With Boltzmann equation in r2SCAN+D4, we obtain for 2H-MoSe2 (space group P6_3/mmc) (temperature: 300) a BTE-calculated mean phonon thermal conductivity κph at room temperature using the r²SCAN functional of 34.86 W m⁻¹ K⁻¹, a smallest principal value of the lattice thermal conductivity tensor at room temperature from r²SCAN with van der Waals interactions of 2.24 W m⁻¹ K⁻¹, a ratio of maximum to minimum directional lattice thermal conductivity at room temperature from the Boltzmann transport equation with the r2SCAN functional of 22.87, a mean phonon Γ/ω (r2SCAN+vdW, 300 K) of 0.3 % and a relative coherence contribution to the lattice thermal conductivity at room temperature (BTE, r2SCAN) of 0.10 %. Experimentally, MoSe2 (P63/mmc) has a thermal conductivity of 30 W/(m K) (in the basal plane, 295 K, frequency-domain magneto-optical Kerr effect).
With r2SCAN+U, we obtain for a (100) slab of Cu3Ta7O19 (space group C2) a specific surface energy of 0.72 J/m^2.
Calculations on K2LiAsO4 (space group P21/c) with DFT-PBEsol yield a formation enthalpy of -1.82 eV per atom.
With DFT-r2SCAN, we obtain for Ca2Cu9Au (space group Pmmm) a phonon-limited resistivity at room temperature along the most conductive direction (r2SCAN) of 4.90 μΩ cm, a resistivity ratio of the least conductive to the most conductive direction at the r2SCAN level of 1.77, a Ziman resistivity ρe-ph at T = 77 K (r²SCAN) of 1.17 μΩ cm, a temperature coefficient of the phonon-limited resistivity at room temperature in r2SCAN of 0.356 % per K, a r2SCAN Drude scattering time τ at room temperature of 18.6 fs and a ħω_p (r²SCAN) of 6.23 eV.
With r2SCAN, with independent particles, we obtain for Ta9Nb4O10 (space group P4/mmm) an extinction coefficient k of the film at 193 nm of 2.01, a Re(ñ) of the film at 193 nm of 1.69 and a thickness needed to block 193 nm light to OD 3 of 53 nm.
Calculations on 4H-InSb (space group P63mc) with DFT-HSE06 yield a V/N of 35.1 A^3/atom. Experimentally, InSb (F-43m) has a volume of 34.12 Å³/atom (diffraction).
With DFT-r2SCAN, we obtain for BaCu6Au2Te3 (space group P4mm) a formation enthalpy of -0.29 eV per atom.
With r2SCANh, of the electrons alone, at long wavelengths, we obtain for Sb12SiO20 (space group I23) a refractive index anisotropy (Δn) of 0.000 and a real part of the refractive index of 2.307.
Calculations on MnSi3P5 (space group P1) with DFT-r2SCAN yield a V/N of 15.8 A^3/atom.
Calculations on Cu2Mg2Hg3CdGa2Te10 (space group C2) with r2SCAN+rVV10 yield a volumetric mass density of 6.15 g cm⁻³, a formation energy with respect to competing phases of 18 meV atom⁻¹ and an energy of cohesion of 2.74 eV per atom.
Calculations on a (221) slab of Hf2TaAl (space group Cmcm) with DFT-r2SCAN yield a specific surface energy of 2.04 J/m^2.
Calculations on Sn3S4 (space group C2/m) with r2SCAN+rVV10 yield a bulk modulus B of 40 GPa.
With r2SCAN+rVV10, from the optical spectrum, we obtain for Li5Mg2Cu4Ge4 (space group F-43m) a free-carrier plasma energy of 5.27 eV.
Calculations on InSiPS (space group Pmn2_1) with TASK yield a calculated min. direct gap minus Eg (TASK mGGA) of 0.54 eV.
With DFT-r2SCAN, we obtain for Lu2UO6 (space group C2/c) a V/N of 12.2 A^3/atom.
With r2SCAN+rVV10, we obtain for zinc-blende HgSe (space group F-43m) a volumetric mass density of 8.00 g cm⁻³, a formation energy with respect to competing phases of 24 meV atom⁻¹, an energy of cohesion of 1.95 eV per atom and a density of states at the Fermi level of 0.01 per eV per atom. As measured, it has a density of 8.24 g/cm³ (zincblende) and a cohesive energy of 80 kcal/mol, or 1.73 eV per atom.
With r2SCAN+D4, we obtain for SiOS (space group P212121) a bulk modulus B of 35 GPa.
With DFT-r2SCAN, we obtain for the (0001) surface of Li5BaYHgSb4 (space group P3m1) (remark: may be polar) a specific surface energy of 0.50 J/m^2.
Calculations on Al2Ta6O11 (space group P-3m1) with DFT-r2SCAN yield a V/N of 11.7 A^3/atom.
Calculations on SmInN2 (space group R-3m) with r2SCAN+rVV10 (remark: 4f moments left out) yield a magnetic moment of 0.00 μB per atom.
Calculations on GeAs2 (space group Pnma) with r2SCAN+rVV10 yield a volumetric mass density of 5.17 g cm⁻³, a formation energy with respect to competing phases of 104 meV atom⁻¹ and an energy of cohesion of 3.35 eV per atom.
With DFT-r2SCAN, we obtain for GaHfNbO6 (space group I-4) a shear modulus of 95 GPa and a Young's modulus of 248 GPa.
Calculations on a (001) slab of CuAl2AsSe2 (space group I-4m2) with DFT-r2SCAN (remark: may be polar) yield a specific surface energy of 1.25 J/m^2.
With DFT-HSE06, we obtain for ReSeS (space group P-1) a calculated lowest direct bandgap of 1.06 eV. In the lab, ReSeS (alloy, P-1) shows an optical gap of 1.39 eV (exciton peak in optical absorption).
With Boltzmann equation in r2SCAN, we obtain for ThAsH (space group P6_3/mmc) (temperature: 300) a lattice thermal conductivity (κxx + κyy + κzz)/3 at room temperature in r2SCAN of 20.7 W m⁻¹ K⁻¹, a lattice contribution to the thermal conductivity along the least conducting axis at room temperature, calculated by solving the BTE with the r²SCAN functional of 17.33 W m⁻¹ K⁻¹, a ratio of maximum to minimum directional lattice thermal conductivity at room temperature from the Boltzmann transport equation with the r2SCAN functional of 1.29, a mean relative phonon linewidth at room temperature (BTE, r2SCAN) of 0.37 % and a relative coherence contribution to the lattice thermal conductivity at room temperature (BTE, r2SCAN) of 0.18 %.
Calculations on TmYO2(O2) (space group Cm) with DFT-r2SCAN (remark: 4f levels left out) yield a calculated lowest direct bandgap of 4.56 eV.
With HSE06+D3, we obtain for Zn5Te4Se (space group P3m1) a calculated band gap of 1.54 eV.
With DFT-r2SCAN, we obtain for a (100) slab of Hf2Nb9Tc (space group Pmma) a specific surface energy of 2.20 J/m^2.
Calculations on Cs2Rb2Te3S3 (space group P1) with DD-RSH-CAM with spin-orbit coupling yield a calculated DD-RSH-CAM minimum direct gap minus fundamental gap of 0.07 eV.
Calculations on YMo2SiC (space group Cmcm) with DFT-r2SCAN yield a magnetic moment of 0.00 μB per atom.
Calculations on Zn8TeSe7 (space group F-43m) with DFT-r2SCAN yield a formation enthalpy of -0.80 eV per atom.
Calculations on LaAl3O6 (space group C2/m) with DFT-r2SCAN yield a V/N of 11.8 A^3/atom.